compound	space group	experiment	theory	least direct gap by G0W0 from r2SCAN [eV]	excess of the least direct gap over the band gap by G0W0 from r2SCAN [eV]
ordered Cd0.25Zn0.75Se	No. 215	Cd0.25Zn0.75Se (alloy, F-43m): band gap 2.46 eV (film, 15 K, photoluminescence)	G₀W₀@r²SCAN	2.37	0.00